Simulation summary

[G₀W₀@r2SCAN] zircon-type ZrSiO4: least direct gap by G0W0 from r2SCAN = 7.59 eV, excess of the least direct gap over the band gap by G0W0 from r2SCAN = 0.28 eV
[G₀W₀@r2SCAN] Al2BAs2O8(AsO4) (No. 5): least direct gap by G0W0 from r2SCAN = 7.84 eV, excess of the least direct gap over the band gap by G0W0 from r2SCAN = 0.08 eV
[G₀W₀@r2SCAN] BaB2O3(OH)2 (No. 13): least direct gap by G0W0 from r2SCAN = 8.01 eV, excess of the least direct gap over the band gap by G0W0 from r2SCAN = 0.00 eV
[G₀W₀@r2SCAN] CaSbO2I (No. 63), start: r²SCAN: least direct gap by G0W0 from r2SCAN = 4.73 eV, excess of the least direct gap over the band gap by G0W0 from r2SCAN = 0.43 eV
[G₀W₀@r2SCAN] BeAl2O4 (Pnma): least direct gap by G0W0 from r2SCAN = 9.99 eV, excess of the least direct gap over the band gap by G0W0 from r2SCAN = 0.00 eV; vs measured: band gap = 9.0 eV (single crystal, 300 K, estimate from VUV reflection and luminescence excitation spectra)
[G₀W₀@r2SCAN] CdAl2Se4 (No. 121): least direct gap by G0W0 from r2SCAN = 3.35 eV, excess of the least direct gap over the band gap by G0W0 from r2SCAN = 0.03 eV; vs measured: CdAl2Se4 (I-4): band gap = 3.08 eV (13 K, optical energy gap)
[G₀W₀@r2SCAN] SrBNCl2 (No. 150): least direct gap by G0W0 from r2SCAN = 5.68 eV, excess of the least direct gap over the band gap by G0W0 from r2SCAN = 0.00 eV
[G₀W₀@r2SCAN] Li7AlTa2O10 (No. 2): least direct gap by G0W0 from r2SCAN = 7.58 eV, excess of the least direct gap over the band gap by G0W0 from r2SCAN = 0.17 eV
[G₀W₀@r2SCAN] InTiSBr5 (No. 10), start: r²SCAN: least direct gap by G0W0 from r2SCAN = 3.28 eV, excess of the least direct gap over the band gap by G0W0 from r2SCAN = 0.06 eV
[G₀W₀@r2SCAN] Mg2ZnO3 (No. 71): least direct gap by G0W0 from r2SCAN = 6.34 eV, excess of the least direct gap over the band gap by G0W0 from r2SCAN = 0.72 eV
[G₀W₀@r2SCAN] epsilon-Zn(OH)2, start: r²SCAN: least direct gap by G0W0 from r2SCAN = 6.06 eV, excess of the least direct gap over the band gap by G0W0 from r2SCAN = 0.00 eV
[G₀W₀@r2SCAN] Th2ZnP2O2 (No. 115), start: r²SCAN: least direct gap by G0W0 from r2SCAN = 0.88 eV, excess of the least direct gap over the band gap by G0W0 from r2SCAN = 0.00 eV
[G₀W₀@r2SCAN] NaSbAsF7 (No. 1): least direct gap by G0W0 from r2SCAN = 8.21 eV, excess of the least direct gap over the band gap by G0W0 from r2SCAN = 0.32 eV
[G₀W₀@r2SCAN] Mg2RuH6 (No. 225), start: r²SCAN: least direct gap by G0W0 from r2SCAN = 4.74 eV, excess of the least direct gap over the band gap by G0W0 from r2SCAN = 0.00 eV
[G₀W₀@r2SCAN] LiPO3 (R3c): least direct gap by G0W0 from r2SCAN = 6.55 eV, excess of the least direct gap over the band gap by G0W0 from r2SCAN = 0.04 eV
[G₀W₀@r2SCAN] SrCa3O4 (No. 221): least direct gap by G0W0 from r2SCAN = 6.10 eV, excess of the least direct gap over the band gap by G0W0 from r2SCAN = 0.00 eV
[G₀W₀@r2SCAN] LiAlO2 (No. 166): least direct gap by G0W0 from r2SCAN = 9.78 eV, excess of the least direct gap over the band gap by G0W0 from r2SCAN = 0.00 eV
[G₀W₀@r2SCAN] SrS2 (No. 140), start: r²SCAN: least direct gap by G0W0 from r2SCAN = 3.73 eV, excess of the least direct gap over the band gap by G0W0 from r2SCAN = 0.60 eV
[G₀W₀@r2SCAN] Th2COF2 (No. 10), start: r²SCAN: least direct gap by G0W0 from r2SCAN = 2.82 eV, excess of the least direct gap over the band gap by G0W0 from r2SCAN = 0.15 eV
[G₀W₀@r2SCAN] scheelite-type BaWO4 (I41/a): least direct gap by G0W0 from r2SCAN = 7.42 eV, excess of the least direct gap over the band gap by G0W0 from r2SCAN = 0.06 eV
[G₀W₀@r2SCAN] Tl3AsS3 (R3m), start: r²SCAN: least direct gap by G0W0 from r2SCAN = 1.82 eV, excess of the least direct gap over the band gap by G0W0 from r2SCAN = 0.00 eV
[G₀W₀@r2SCAN] BPS4 (No. 82): least direct gap by G0W0 from r2SCAN = 3.85 eV, excess of the least direct gap over the band gap by G0W0 from r2SCAN = 0.00 eV; vs measured: BPS4 (alloy, Ibam): band gap = 3.3 eV (UV-vis-NIR spectroscopy)
[G₀W₀@r2SCAN] TlZnAsS3 (No. 64), start: r²SCAN: least direct gap by G0W0 from r2SCAN = 2.95 eV, excess of the least direct gap over the band gap by G0W0 from r2SCAN = 0.03 eV
[G₀W₀@r2SCAN] Ba2PdO3 (No. 71): least direct gap by G0W0 from r2SCAN = 2.24 eV, excess of the least direct gap over the band gap by G0W0 from r2SCAN = 0.48 eV